mBJ predicts that Cs2YbCl4 (space group I4/mmm) (at 1.5 GPa) (remark: 4f levels left out) has a calculated direct band gap of 7.520 eV.

AM05 gives Ag5BrI4 (space group #139) (+2% (110) biaxial strain) a calculated direct band gap of 2.154 eV.

CAM-B3LYP predicts that AlCl2I (space group #12) has a calculated direct band gap of 7.835 eV.

SG4 predicts that Ba3TaN3 (space group #63) has a calculated direct band gap of 0.427 eV.

LC-ωPBE gives antifluorite Li2Te (space group Fm-3m) (-1% biaxial strain in the (001) plane) a calculated direct band gap of 8.683 eV, a strain-induced change in total energy of 1.022 meV per atom and an average of the two in-plane principal stresses (tension taken as positive) of -0.624 GPa.

ωB97X predicts that NaMgBN2 (space group I-4m2) has a calculated direct band gap of 8.545 eV.

HSE gives Mg5CdO6 (space group #10) a calculated direct band gap of 4.686 eV.

M06-SX gives Ba2AlNbO6 (space group #225) (+3% axial strain along [111] at fixed cross-section) a calculated direct band gap of 4.926 eV.

DD-RSH-CAM predicts that BiInO2S (space group #99) has a calculated direct band gap of 3.699 eV.

GGA-PBEsol predicts that CaMgTe2 (space group #166) has a calculated direct band gap of 2.371 eV.

When Zn0.40Cd0.60Te (alloy, F-43m) is measured, the band gap is 1.84 eV (film, 4.5 K, exciton photoluminescence plus binding energy). HSEsol predicts that Cd3Zn2Te5 (space group #160) (uniaxial strain ε = +1.5% along [11-20]) has a calculated direct band gap of 1.557 eV, a strain-induced change in total energy of 1.075 meV per atom and a uniaxial stress σ (positive in tension) of 0.731 GPa.

HSE gives In4Al2AsSb5 (space group #156) a calculated direct band gap of 0.296 eV and a direction-averaged hole mass m_h (harmonic mean) of 0.104 m0.

HISS gives In3BP4 (space group #38) a calculated direct band gap of 0.986 eV.

HSE predicts that Al5As3Bi2 (space group #160) has a calculated direct band gap of 0.538 eV and a direction-averaged hole mass m_h (harmonic mean) of 0.152 m0.

DD-r2SCANH gives CSe (space group Pnma) (at 1.5 GPa) a calculated direct band gap of 3.397 eV.

HISS predicts that ZnGa2SiAs4 (space group #121) (+1% (100) biaxial strain) has a calculated direct band gap of 2.062 eV, a strain-induced change in total energy of 1.882 meV per atom and an average of the two in-plane principal stresses (tension taken as positive) of 1.358 GPa.

GGA-PBEsol predicts that Pb6CdSTe6 (space group #160) (+1.5% (0001) biaxial strain) has a calculated direct band gap of 0.491 eV.

BLYP predicts that CdZn3Te4 (space group #215) has a calculated direct band gap of 0.542 eV.

HSE06+D3(BJ) gives cinnabar-type HgO (+1.5% (11-20) biaxial strain) a calculated direct band gap of 2.917 eV, a strain-induced change in total energy of 1.480 meV per atom and an average of the two in-plane principal stresses (tension taken as positive) of 0.958 GPa.

HISS predicts that NaLi3B2F10 (space group #12) (biaxially strained by +1% in the (001) plane, cell otherwise fixed) has a calculated direct band gap of 10.81 eV, a strain-induced change in total energy of 0.709 meV per atom and an average of the two in-plane principal stresses (tension taken as positive) of 0.992 GPa.

HSE gives In3Al2P4Sb (space group #160) a calculated direct band gap of 1.090 eV.

In the lab, AlN (F-43m) shows a smallest direct gap of 5.93 eV (film, spectroscopic ellipsometry). SCAN predicts that AlN (space group #216) (+2% (001) biaxial strain) has a calculated direct band gap of 4.623 eV.

TASK gives GaB2N2P (space group #119) (biaxially strained by -1.5% in the (110) plane, cell otherwise fixed) a calculated direct band gap of 1.373 eV.

HSE predicts that La3CuSnSe7 (space group #173) (-4.5% axial strain along [11-20] at fixed cross-section) has a calculated direct band gap of 2.192 eV.